1. YScIn2N4 (C2/m), +1.2% biaxial strain in the (001) plane: DFT (r2SCAN) static dielectric constant 55.1
2. TeO3 (R-3c), +3% uniaxial strain along [0001]: DFT (r2SCAN) static dielectric constant 13.1
3. ordered Cs1.5K0.5AgAs (Pm, no. 6): DFT (r2SCAN) (remark: doubtful) static dielectric constant 11.6
4. scheelite-type BaMoO4 (I41/a), +2.4% uniaxial strain along [100]: DFT (PBEsol) static dielectric constant 10.3; vs measured: unstrained BaMoO4 (I41/a): static permittivity = 9.84 (microwave dielectric measurement)
5. Na2SO4 (I-42m, no. 121): DFT (PBEsol) static dielectric constant 4.3; vs measured: Na2SO4 (Fddd): static permittivity = 7.9 (298 K)
6. Mg2GeO4 (Cmc21), at 5 GPa: DFT (r2SCAN) static dielectric constant 16.1
7. ilmenite-type ZnTiO3 (R-3, no. 148): DFT (PBEsol) static dielectric constant 26.0; vs measured: static permittivity = 21 (ceramic, microwave frequency)
8. CsNaLiTaS4 (I-4, no. 82), at 3 GPa: DFT (PBEsol) static dielectric constant 7.8